Calculated properties

Within SOGGA, tetragonal LaRu12 (I4/mmm, #139) is found to have a density of states within about 0.4 eV of the Fermi level of 1.363 states/eV per atom.
monoclinic CrTa4NbSi6 (P2/m, #10) was studied in HSE, where its density of states within about 0.4 eV of the Fermi level equals 0.396 states/eV per atom, its spin polarisation near the Fermi level equals 1.62 % and its largest spin moment on one atom equals 3.261 μB.
monoclinic TiSn3SSe7 (Pm, #6) (-2.4% (001) biaxial strain) was studied in HSE06+D3(BJ), where its density of states within about 0.4 eV of the Fermi level equals 0.159 states/eV per atom.
Within HSE, monoclinic Fe2CoMn3 (P2/m, #10) is found to have a density of states within about 0.4 eV of the Fermi level of 0.428 states/eV per atom and a largest spin moment on one atom of 3.487 μB.
Nb8Ni3Pd (C2/m) was studied in r²SCAN, where its density of states within about 0.4 eV of the Fermi level equals 0.808 states/eV per atom, its shear modulus (Hill average) equals 65.04 GPa, its Young's modulus (Hill average) equals 175.2 GPa, its Poisson's ratio (Hill average) equals 0.347, its longitudinal speed of sound in a polycrystal equals 5.554 km/s and its transverse speed of sound in a polycrystal equals 2.687 km/s.
tetragonal MnPt2Cd (P4/mmm, #123) was studied in HSE, where its density of states within about 0.4 eV of the Fermi level equals 0.262 states/eV per atom and its largest spin moment on one atom equals 4.420 μB.
Mo2Re2SSe7 (Cm) was studied in r2SCAN+D3(BJ), where its density of states within about 0.4 eV of the Fermi level equals 0.179 states/eV per atom.
monoclinic Ag3CoCu6Al2 (Cm, #8) (lattice fixed to that of Ru3CoCu6Al2) was studied in r2SCAN+rVV10, where its density of states within about 0.4 eV of the Fermi level equals 0.319 states/eV per atom, its spin polarisation near the Fermi level equals -11.63 % and its largest spin moment on one atom equals 1.898 μB.
hexagonal ScNbN2 (P-6m2, #187) was studied in BLYP, where its density of states within about 0.4 eV of the Fermi level equals 0.207 states/eV per atom.
trigonal ZrSnPt3Se10 (P3m1, #156) (+1.6% (0001) biaxial strain) was studied in r2SCAN+rVV10+SOC, where its density of states within about 0.4 eV of the Fermi level equals 0.175 states/eV per atom.
Within GGA-PBEsol, FeRuGa (P1) is found to have a density of states within about 0.4 eV of the Fermi level of 0.938 states/eV per atom, a spin polarisation near the Fermi level of -6.14 %, a largest spin moment on one atom of 2.334 μB and an energy relative to the Amm2 order of 26.41 meV/atom.
tetragonal Y6In3O2 (I4/mmm, #139) (+0.8% (001) biaxial strain) was studied in r2SCAN+D3(BJ)-ATM, where its density of states within about 0.4 eV of the Fermi level equals 0.465 states/eV per atom, its energy relative to the unstrained cell equals 1.133 meV/atom and its mean in-plane stress, positive in tension equals 1.006 GPa.
Within v2-sregTM, orthorhombic CuIrAl10 (Pmmm, #47) (+4.5% shear, axes [010] and [001]) is found to have a density of states within about 0.4 eV of the Fermi level of 0.334 states/eV per atom.
Within LDA, trigonal Nb2Re2S5Te3 (P3m1, #156) (-1% (0001) biaxial strain) is found to have a density of states within about 0.4 eV of the Fermi level of 0.721 states/eV per atom.
Within r2SCAN+rVV10, rhombohedral TiW2Mo4Al (R-3m, #166) (R-3m configuration, 50% heteroatomic pairs) is found to have a density of states within about 0.4 eV of the Fermi level of 0.863 states/eV per atom.
Within r2SCAN+rVV10, orthorhombic V11Cu (Immm, #71) (remark: doubtful: the average over energy may be far from the value at the Fermi level itself, and can even change the other way) is found to have a density of states within about 0.4 eV of the Fermi level of 1.187 states/eV per atom.
Within GGA-PBEsol, FeRuO4 (I41md) (on the lattice of FeSbO4) (remark: doubtful) is found to have a density of states within about 0.4 eV of the Fermi level of 0.660 states/eV per atom and a largest spin moment on one atom of 3.165 μB.
Within r²SCAN, trigonal Pb7SiC4 (P3m1, #156) is found to have a density of states within about 0.4 eV of the Fermi level of 0.291 states/eV per atom.
Within GGA-PBEsol, orthorhombic NiCo3Si8 (Cmmm, #65) (-2.4% (001) biaxial strain) is found to have a density of states within about 0.4 eV of the Fermi level of 0.269 states/eV per atom, an energy relative to the unstrained cell of 15.49 meV/atom and a mean in-plane stress, positive in tension of -8.781 GPa.
tetragonal Zr2W3TiC6 (P4mm, #99) (-1% (100) biaxial strain) was studied in vdW-DF, where its density of states within about 0.4 eV of the Fermi level equals 0.400 states/eV per atom.
Within GGA-PBEsol, orthorhombic InGaNAs (Pmm2, #25) is found to have a density of states within about 0.4 eV of the Fermi level of 0.168 states/eV per atom.
K2NiF4-type Sr2FeO4 (↑↑↓↓ spin order) was studied in GGA-PBEsol, where its density of states within about 0.4 eV of the Fermi level equals 0.325 states/eV per atom and its largest spin moment on one atom equals 2.795 μB. In experiments on Sr2FeO4 (I4/mmm), the ordered moment is 3.5 μB (for Fe, the largest in a cycloid that falls to 1.9 μB, at 1.8 K, by neutron diffraction, on a powder).
Within r2SCAN+rVV10, cubic HfScIr2 (Fm-3m, #225) is found to have a density of states within about 0.4 eV of the Fermi level of 0.674 states/eV per atom.
monoclinic HfScCu2Si2 (P21/m, #11) (+2.4% (100) biaxial strain) was studied in LDA, where its density of states within about 0.4 eV of the Fermi level equals 0.459 states/eV per atom.
tetragonal BaAg2SnSe4 (I-4, #82) was studied in GGA-PBEsol (remark: doubtful: the cell's symmetry or starting geometry may have kept it from a lower structure), where its density of states within about 0.4 eV of the Fermi level equals 0.391 states/eV per atom and its energy relative to the I-42m order equals 111.2 meV/atom.
trigonal GaB5P6 (P3m1, #156) (+3% biaxial strain in (10-10), no Poisson relaxation) was studied in GGA-PBEsol, where its density of states within about 0.4 eV of the Fermi level equals 0.106 states/eV per atom, its energy relative to the unstrained cell equals 24.85 meV/atom and its mean in-plane stress, positive in tension equals 10.03 GPa.
cubic Sc4Bi3Se (Pm-3m, #221) (Immm configuration, 50% heteroatomic pairs) was studied in GGA-PBEsol, where its density of states within about 0.4 eV of the Fermi level equals 0.396 states/eV per atom, its shear modulus (Hill average) equals 37.27 GPa, its Young's modulus (Hill average) equals 94.76 GPa, its highest zone-centre vibration of the computed cell equals 239.1 cm⁻¹, its energy relative to the Cmmm order equals 18.19 meV/atom and its Poisson's ratio (Hill average) equals 0.271.
Within PBEsol+SOC, tetragonal Fe2Ru9Cu (P4/mmm, #123) is found to have a density of states within about 0.4 eV of the Fermi level of 1.165 states/eV per atom, a largest spin moment on one atom of 0.955 μB and a largest orbital moment on one atom, in size of 0.035 μB.
Within HSE, orthorhombic Ta2TiMo9 (Immm, #71) is found to have a density of states within about 0.4 eV of the Fermi level of 0.438 states/eV per atom.
monoclinic Ti3PtS4Te4 (P2/m, #10) was studied in r2SCAN+rVV10, where its density of states within about 0.4 eV of the Fermi level equals 0.422 states/eV per atom.
Within HSE, Cr3C2 (Pnma) (at 4.5 GPa) is found to have a density of states within about 0.4 eV of the Fermi level of 0.379 states/eV per atom.
Within LDA, monoclinic Mg3Pb3Cu4In4 (C2/m, #12) (C2/m configuration, 100% heteroatomic pairs) is found to have a density of states within about 0.4 eV of the Fermi level of 0.350 states/eV per atom.